Q: What does HISS give for Ga2ScLa in P4/mmm?
A: The calculated band gap is 0.00 eV.

Task: estimate the PET-OMAD-S+D3(BJ) (machine-learned potential) result for Ga8PAs5Sb2 in R3m.
Answer: lowest optical phonon at the zone centre (negative if imaginary) 27.44 cm⁻¹, mean lattice thermal conductivity at 300 K 13.49 W/(m K), lattice thermal conductivity across the c axis at 300 K 15.49 W/(m K), lattice thermal conductivity along the c axis at 300 K 9.472 W/(m K) and mean lattice thermal conductivity at 300 K with a single isotope of each element 13.67 W/(m K)

Q: What does r2SCAN+rVV10 give for Ge2MnSe4 in R-3m (at 3 GPa)?
A: The lowest optical phonon at the zone centre (negative if imaginary) is 45.52 cm⁻¹.

Task: estimate the GGA-PBEsol result for Rh3V in R-3m.
Answer: density of states within about 0.4 eV of the Fermi level 0.743 states/eV per atom and highest zone-centre vibration of the computed cell 281.4 cm⁻¹

Q: What does DFT-LDA give for ordered In0.5Al1.5NP in Cm (on the lattice of InAl3N2As2)?
A: The density of states within about 0.2 eV of the Fermi level is 0.070 states/eV per atom.

Q: What does rVV10 give for Pt3S4Se2 in P3m1?
A: The calculated band gap is 0.00 eV.

Task: estimate the GGA-PBEsol result for Sc5LuN6 in P-3m1.
Answer: density of states within about 0.4 eV of the Fermi level 0.045 states/eV per atom, shear modulus (Hill average) 162.3 GPa, Young's modulus (Hill average) 386.1 GPa, elastic constant C11 424.7 GPa, elastic constant C12 100.3 GPa and elastic constant C13 97.11 GPa

Q: What does WC give for Ir2TaTi5 in P-4m2?
A: The density of states within about 0.2 eV of the Fermi level is 1.225 states/eV per atom.

Task: estimate the r²SCAN result for La4In3Ga in R-3m (remark: without LO-TO splitting).
Answer: top optical phonon 131 cm-1

Q: What does N12 give for Au2BaP4 in Fddd?
A: The volume is 22.4 Å³/atom.
As measured, it has a volume of 22.54 Å³/atom (293 K, diffraction).

Q: What does PET-MAD-S 1.6 (machine-learned potential) give for Mo4N3 in R-3m?
A: The volume is 10.9 Å³/atom.

Q: What does GGA-PBEsol give for Zn2AsN3 in Cmc21?
A: The volume is 11.4 Å³/atom.

Q: What does HSE give for α-ZnP2 (-1.5% uniaxial strain along [001])?
A: The calculated smallest direct gap is 2.184 eV.
As measured, unstrained ZnP2 (P41212) has a smallest direct gap of 2.46 eV (optical spectra).

Task: estimate the GGA-PBEsol result for ordered Ba2Mg1.5Zn0.5Al in Cm.
Answer: calculated band gap 0.00 eV

Q: What does r2SCAN+D3(BJ)-ATM give for ordered Mg0.6Zn0.4S0.8Te0.2 in P1?
A: The hole mass (harmonic mean over directions) is 0.674 m_e.

Q: What does PET-OMat-S (machine-learned potential) give for Ta2W in C2/m?
A: The energy of formation is -0.06 eV/atom.

Task: estimate the rev-vdW-DF2 result for L1₁-ordered CuPt (at 6 GPa).
Answer: density of states within about 0.2 eV of the Fermi level 0.457 states/eV per atom and mean Fermi velocity 7.024 10⁵ m/s

Task: estimate the GFN1-xTB (tight binding) result for Al4NP3 in Amm2 (at 4 GPa).
Answer: volume 18.4 Å³/atom

Task: estimate the rVV10 result for 1T-NbSe2 in P-3m1 (remark: without LO-TO splitting).
Answer: top optical phonon 289 cm-1

Q: What does r²SCAN give for Cu2Al3 in P-3m1?
A: The density of states within about 0.2 eV of the Fermi level is 0.214 states/eV per atom.

Task: estimate the r²SCAN result for GaAl2In3P6 in C2/m.
Answer: volume 18.5 Å³/atom

Task: estimate the GGA-PBEsol result for Ca2AlF8 in C2/m (+4.5% shear strain between [100] and [010]).
Answer: lowest optical phonon at the zone centre (negative if imaginary) 99.32 cm⁻¹

Task: estimate the MACE-MPA-0 (machine-learned potential) result for ordered Cd0.25Hg0.75SnSe in P3m1 (remark: doubtful: it relaxed to a cell whose proportions differ from the given one's by over 8%).
Answer: bulk modulus 15 GPa

Q: What does MS2 give for ZrSc2CdO in P4/mmm?
A: The energy of formation is -1.36 eV/atom.